yttrium nickel silicide (YNi₂Si₂) (I4/mmm) by PBE+SOC -> density of states within about 0.2 eV of the Fermi level 0.616 states/eV per atom
rock-salt PbTe (Fm3̄m), P = 2 GPa by PBEsol (remark: without LO-TO splitting) -> highest zone-center phonon 59 cm⁻¹; vs measured: PbTe (rocksalt, Fm-3m) at ambient pressure: highest zone-centre phonon 31.46 cm⁻¹ (296 K, inelastic neutron scattering)
cubic K2SiF6 (Fm-3m), at 9 GPa by PBEsol -> calculated smallest direct gap 8.599 eV; vs measured: K2SiF6 (Fm-3m) at ambient pressure: optical gap 9.6 eV (powder, 7.3 K, exciton peak in synchrotron VUV luminescence excitation spectrum)
Ba-Cd compound BaCd (Pm3̄m) by LDA -> density of states within about 0.2 eV of the Fermi level 0.698 states/eV per atom, mean Fermi velocity 6.575 10⁵ m/s
galena (PbS), -1.5% (111) biaxial strain by r²SCAN -> lattice constant a 5.946 Å, density 7.564 g/cm³, mean distance to the nearest neighbour 2.973 Å, shortest distance from S to its first shell of neighbours 2.973 Å, longest distance from S to its first shell of neighbours 2.973 Å, strain normal to the (111) plane 1.540 %; vs measured: unstrained PbS (galena, Fm-3m): a = 5.936 Å, density 7.6 g/cm³
wurtzite AlN (P63mc), at 6 GPa by PBE -> electron effective mass 0.30 electron masses
CsCl-type CaPd by PBE -> density of states within about 0.2 eV of the Fermi level 0.394 states/eV per atom, mean Fermi velocity 6.578 10⁵ m/s, shear modulus (Hill average) 21.11 GPa, Young's modulus (Hill average) 56.24 GPa, elastic constant C11 75.64 GPa, elastic constant C12 45.80 GPa
Ta-W compound TaW₃ (Pm3̄m) by optB86b-vdW -> volume 16.8 Å³ per atom
ordered AlP₀.₇₅As₀.₂₅ (P4̄m2) by LDA -> mean electronic relative permittivity 8.712, long-wavelength refractive index (mean over directions) 2.952
sodium tantalum arsenide (NaTaAs₂) (R3̄m) by SevenNet-l3i5 (machine-learned potential) -> volume 21.4 Å³ per atom
tin lead telluride (Sn₃PbTe₄) (Pm3̄m) by PET-OMAD-S (machine-learned potential) -> volume 31.7 Å³ per atom
GeSi3 (P-4m2), +1.5% shear strain between [110] and [001] by GFN1-xTB (tight binding) -> energy relative to the unstrained cell 0.831 meV/atom, shear stress 0.790 GPa
In4P3As (P-43m) by PBEsol -> bulk modulus 64 GPa
TiTaMoAl5 (P4/mmm) by PBEsol -> formation energy -0.26 eV per atom
D022 TiAl₃ by SevenNet-l3i5 (machine-learned potential) (remark: without LO-TO splitting) -> highest zone-center phonon 322 cm⁻¹
NiAs-type SnCu, -1.2% (0001) biaxial strain by PBEsol -> lattice constant a 4.073 Å, lattice constant c 5.009 Å, density 8.411 g/cm³, mean distance to the nearest neighbour 2.584 Å, shortest distance from Sn to its first shell of neighbours 2.664 Å, longest distance from Sn to its first shell of neighbours 2.664 Å; vs measured: unstrained SnCu (NiAs type, P63/mmc): a = 4.19, c = 5.08 Å